Ti3Nb3Au2 (R32) by r²SCAN => reflectance at 589 nm 67.42 %, RI at 589 nm 2.865, extinction coefficient k at 589 nm 4.499, RI at 193 nm 1.436, extinction coefficient k at 193 nm 2.387
tetragonal Ag2CuSe4Sn (I-4) by SevenNet-l3i5 (machine-learned potential) (remark: without LO-TO splitting) => top zone-centre optical mode 206 cm⁻¹
tetragonal CuPd9Sn2 (P4/mmm), +2% uniaxial deformation along [110] by PBEsol => calculated bandgap 0.0 eV
orthorhombic tantalum metal (Cccm) by r²SCAN => volume 18 Å3/atom; vs measured: Ta (P-421m): volume 18.41 Å³/atom (diffraction)
MgSn5O6 (P4mm), -2% biaxial strain in the (001) plane by r²SCAN+D3(BJ) => lattice strain Δd/d_0 of the (001) planes 1.798 %
hexagonal CuNaSe (P63/mmc) by r²SCAN => harmonic average of the effective mass of holes over crystal directions 0.181 m0
tetragonal CuFeIr6 (P4/mmm), lattice parameters set to FePt6Cu values by PBEsol => density of states within about 0.2 eV of the Fermi energy 1.380 states/eV per atom, spin polarisation of the electronic states near the Fermi level 17.70 %, largest single-site spin moment (m_max) 2.571 μB, μ_orb of the most magnetic element 0.122 μB
tetragonal Cr2Si2Y (I4/mmm) by HSE06 => density of states within about 0.2 eV of the Fermi energy 0.270 states/eV per atom, largest single-site spin moment (m_max) 3.283 μB
monoclinic Ge2MnSe4 (C2/m), two-up, one-down spin sequence by PBEsol => largest single-site spin moment (m_max) 3.322 μB
HfZr3Pb2As2 (P-6m2) by HSEsol+SOC => calculated bandgap 0.0 eV
cubic S4Sn3Zn (Pm-3m) by PET-OMat-S (machine-learned potential) => volume 23 Å3/atom
monoclinic AgSe2Y (C2/m), +1.5% (100) biaxial strain by PBEsol => volume 25 Å3/atom
orthorhombic C2H6Br5SeTa (Cmc21) by r²SCAN+D3(BJ) => longest C bond length in the first coordination shell 1.088 angstrom
Co2AgSn4 (R-3m) by PBEsol => density of states within about 0.2 eV of the Fermi energy 0.531 states/eV per atom, Hill shear modulus 45.82 GPa, Young's modulus (Voigt–Reuss–Hill average) 119.8 GPa, single-crystal elastic constant C11 156.6 GPa, single-crystal elastic constant C12 79.38 GPa, single-crystal elastic constant C13 70.22 GPa
tetragonal GeTa7 (I4/mmm) by SOGGA11 => density of states within about 0.2 eV of the Fermi energy 1.004 states/eV per atom
RbMgCuTe2 (I-4m2), +3% uniaxial strain along [110] by OFR2 => average electron effective mass 0.19 m0